DFT results

[GFN1-xTB (tight binding)] 3R graphite (carbon), (0001)-plane biaxial strain: -1.6%: computed energy band gap = 0.00 eV [measured: unstrained C (diamond, Fd-3m): band gap = 5.4 eV (0 K)]
[MGGAC] BeHg4Se5 in I-4: effective mass of electrons = 0.09 m_0
[SCAN] A15 V3Ga in Pm-3n: cell volume per atom = 13.4 A^3/atom
[PET-OMat-S (machine-learned potential)] ordered Mg0.4Zn0.6S0.2Se0.8 in R3m, (10-10)-plane biaxial strain: +0.8%: cell volume per atom = 24.4 A^3/atom
[GGA-PBEsol] Mg2ZnO3 in I4/mmm, under uniaxial strain of +2.4% in the [110] direction: min. optical phonon freq. at Γ (imag. as negative) = 139.6 cm-1, orientation-averaged phonon thermal conductivity at room temperature = 16.07 W/mK, lattice contribution to the thermal conductivity normal to the c axis at room temperature = 18.17 W/mK, κ_l,avg (300 K, no isotope scattering) = 16.46 W/mK
[GGA-PBEsol] NiB in I41/amd: cell volume per atom = 7.9 A^3/atom [measured: NiB (Cmcm): volume = 8.02 Å³/atom (diffraction)]
[r2SCAN meta-GGA] Ag2CuSiSSe3 in Cm, lattice fixed to that of Ag2CdSiSSe3: near-Fermi-level density of states (DOS, window half-width ≈ 0.2 eV) = 0.757 states/eV per atom
[vdW-DF2] ZrHf2O in Cmmm: near-Fermi-level density of states (DOS, window half-width ≈ 0.4 eV) = 0.547 states/eV per atom